DFT results

W8Hg [I4/mmm], +1.2% uniaxial strain along [001]
functional: HISS
mean atomic volume: 16.2 A^3/atom

tetragonal Ca$_2$AgCd [P4/mmm]
functional: HSEsol
mean atomic volume: 26.3 A^3/atom

tetragonal HfRh$_2$Ni [P4/mmm]
functional: GAM
mean atomic volume: 14.8 A^3/atom

tetragonal scheelite bismuth vanadium tetraoxide [I4$_1$/a]
functional: optB88-vdW
mean atomic volume: 13.3 A^3/atom
measured: BiVO4 (Pbcn): volume = 13.44 Å³/atom (diffraction)

trigonal Sc$_3$GaAl$_2$N$_6$ [P-3m1]
functional: r2SCAN
mean atomic volume: 10.0 A^3/atom

tetragonal ZrTi$_2$AgIn$_2$ [I4/mmm]
functional: r2SCAN
mean atomic volume: 19.2 A^3/atom

CaO2 [C2/c]
functional: r2SCAN
mean atomic volume: 12.3 A^3/atom

Hf2ZrTiO8 [Cmm2], -1.2% biaxial strain in the (001) plane
functional: HSE06
mean atomic volume: 11.8 A^3/atom

tetragonal TaRhAuMn [I-4m2]
functional: r2SCAN
mean atomic volume: 15.4 A^3/atom

4H-carborundum, at 7.5 GPa
functional: r2SCAN
mean atomic volume: 10.0 A^3/atom
measured: SiC (R3m) at ambient pressure: volume = 10.33 Å³/atom (diffraction)

orthorhombic CdSiPBi [I2$_1$2$_1$2$_1$], -1.2% uniaxial strain along [010]
functional: PET-OMat-S (machine-learned potential)
mean atomic volume: 27.5 A^3/atom

tetragonal Ta$_4$GaSi [I422]
functional: r2SCAN
mean atomic volume: 16.4 A^3/atom

cubic LiScNiGe [F-43m]
functional: mBEEF
mean atomic volume: 13.6 A^3/atom

monoclinic strontium superoxide [C2/c]
functional: LDA
mean atomic volume: 11.5 A^3/atom

tetragonal beryllium monoxide [P4$_2$/mnm], +1% uniaxial strain along [110]
functional: PBEsol
mean atomic volume: 7.2 A^3/atom
measured: unstrained BeO (P42/mnm): volume = 6.97 Å³/atom (diffraction)

monoclinic Ba$_2$YZrO$_6$ [C2/m], -1.2% biaxial strain in the (001) plane
functional: PBEsol
mean atomic volume: 15.3 A^3/atom

tetragonal ZnHfBi [P4/nmm]
functional: r2SCAN
mean atomic volume: 22.3 A^3/atom

cubic SrMg$_2$In [F-43m]
functional: r2SCAN
mean atomic volume: 27.2 A^3/atom

orthorhombic PdTe$_5$ [Cmmm], at 1.5 GPa
functional: rVV10
mean atomic volume: 29.8 A^3/atom

tetragonal Mn$_4$CoPd [P4/mmm]
functional: r2SCAN
remark: doubtful: it relaxed to a cell whose proportions differ from the given one's by over 8%
mean atomic volume: 14.7 A^3/atom

ScCo3B2 [P6/mmm]
functional: PBEsol
mean atomic volume: 9.9 A^3/atom
measured: volume = 10.27 Å³/atom (diffraction)

TiNbCr4 [F-43m]
functional: MACE-MPA-0 (machine-learned potential)
mean atomic volume: 13.8 A^3/atom

2H-MoTe2 [P63/mmc]
functional: r²SCAN+rVV10+SOC
mean atomic volume: 25.7 A^3/atom
measured: volume = 24.96 Å³/atom (diffraction)

WTi3C4 [Amm2]
functional: TM
mean atomic volume: 13.0 A^3/atom

tetragonal Lu$_3$O$_4$Br [P4/mmm]
functional: PBEsol
mean atomic volume: 15.9 A^3/atom

Ru4PtAl5 [P4/mmm]
functional: optB88-vdW
mean atomic volume: 13.7 A^3/atom

orthorhombic K$_2$PtS$_2$ [Immm]
functional: r²SCAN+SOC
mean atomic volume: 24.2 A^3/atom
measured: volume = 23.82 Å³/atom (diffraction)

tetragonal BaNiPF [P4/nmm], -0.8% biaxial strain in the (001) plane
functional: BEEF-vdW
mean atomic volume: 19.2 A^3/atom

Rh2CuSn [P4/mmm]
functional: r2SCAN
mean atomic volume: 14.7 A^3/atom
measured: Rh2CuSn (Fm-3m): volume = 14.51 Å³/atom (diffraction)

cubic AgSnBi [F-43m]
functional: PET-OMat-S (machine-learned potential)
mean atomic volume: 28.0 A^3/atom

tetragonal ZrCdAg$_2$ [I-4m2]
functional: r²SCAN-L
mean atomic volume: 19.3 A^3/atom

NiAs-type baria, -1.2% uniaxial strain along [1-100]
functional: PET-OMat-S (machine-learned potential)
mean atomic volume: 21.4 A^3/atom